First-principles data

compound & space group & functional & isotropic modulus of rigidity [GPa] & Young's modulus of a randomly oriented polycrystal [GPa] & isotropic Poisson's ratio & elastic modulus C$_{11}$ [GPa] & elastic modulus C$_{12}$ [GPa] & elastic modulus C$_{13}$ [GPa] & measured \\
\hline
Cr$_{2}$O$_{3}$ & R$\bar{3}$c & r2SCAN+D4 & 119 & 306 & 0.286 & 370 & 155 & 184 & shear modulus 123.2 GPa (eskolaite, single crystal, 298 K, isotropic average), Young's modulus 283 GPa (bulk oxide), Poisson's ratio 0.266 (isotropic average of measured elastic constants), C11 374 GPa (single crystal), C12 148 GPa (single crystal), C13 175 GPa (eskolaite, 298 K) \\
scheelite-type WBaO$_{4}$ & I4$_{1}$/a & optB86b-vdW & 26.0 & 68.6 & 0.318 & 98.4 & 57.8 & 43.8 & - \\
zinc blende GaSb & F$\bar{4}$3m & AM05 & 31.7 & 78.4 & 0.236 & 79.4 & 34.6 & 34.6 & shear modulus 35.4 GPa (zincblende, isotropic polycrystal average), Young's modulus 85 GPa (polycrystal, 298 K), Poisson's ratio 0.248 (isotropic average of measured elastic constants), C11 88.39 GPa (298 K, ultrasonic wave velocities), C12 40.4 GPa (ZnS type, single crystal, adiabatic) \\
C54 TiSi$_{2}$ & Fddd & r²SCAN & 122 & 288 & 0.179 & 339 & 22.1 & 86.8 & shear modulus 116.9 GPa (single crystal, Hill average of Nakamura's measured elastic constants), Young's modulus 255.6 GPa (ceramic, 293 K, hot pressed, grain size 20-30 um), Poisson's ratio 0.24 \\
CsCl-type CsI & - & RPBE & 2.95 & 7.73 & 0.309 & 17.0 & 1.6 & 1.6 & shear modulus 7.1 GPa (cubic, 293 K, polycrystal average from single-crystal data), Young's modulus 18 GPa (cubic, polycrystal, 293 K), Poisson's ratio 0.255 (CsCl type, 286 K, Hill average of single-crystal elastic constants, ultrasonic pulse), C11 24.5 GPa (CsCl structure, single crystal, 298 K, adiabatic, ultrasonic), C12 6.6 GPa (293 K) \\
NaClO$_{3}$ & P2$_{1}$3 & HSE06+D3 & 16.6 & 42.5 & 0.277 & 61.1 & 17.1 & 17.1 & shear modulus 13.56 GPa (cubic, 298 K, Hill average of single-crystal constants, resonance), Poisson's ratio 0.277 (cubic, 298 K, Hill average of single-crystal constants, resonance), C11 49.2 GPa (cubic, single crystal, 298 K), C12 14.1 GPa (single crystal, 293 K, ultrasonic) \\
topaz-OH (Al$_{2}$SiO$_{6}$H$_{2}$) & Pnma & rev-vdW-DF2 & 102 & 251 & 0.228 & 330 & 78.6 & 119 & - \\
B20 FeSi & - & HSE06+D3 & 145 & 343 & 0.184 & 362 & 90.8 & 90.8 & shear modulus 116.5 GPa (ultrasonic interferometry with synchrotron X-rays), Young's modulus 312 GPa (polycrystal, 273 K, flexural resonance), C11 316.7 GPa (single crystal, 300 K), C12 112.9 GPa (single crystal, 292.8 K, ultrasonic pulse-echo) \\
C15 Mo$_{2}$Zr & Fd$\bar{3}$m & r2SCANh & 64.8 & 176 & 0.356 & 277 & 167 & 167 & shear modulus 66.1 GPa (C15 Laves, polycrystal, corrected for porosity, sample contains 5% Mo, pulse-echo ultrasound) \\
paraelectric SbSI & - & rVV10 & 9.79 & 25.6 & 0.307 & 33.1 & 11.7 & 12.3 & - \\
Al$_{2}$ZnO$_{4}$ spinel & Fd$\bar{3}$m & BLYP & 102 & 256 & 0.262 & 266 & 137 & 137 & shear modulus 95.1 GPa (gahnite, Voigt-Reuss-Hill average, Brillouin scattering), Young's modulus 242 GPa (spinel, ceramic, fully dense), C11 295 GPa (spinel, single crystal, 298 K, Brillouin scattering), C12 163 GPa (spinel, single crystal, 298 K, Brillouin scattering) \\
cubic Laves phase Al$_{2}$Gd & - & r2SCAN+D3 & 71.9 & 168 & 0.169 & 185 & 34.6 & 34.6 & C11 161 GPa, C12 34.92 GPa (4 K, measured elastic constants) \\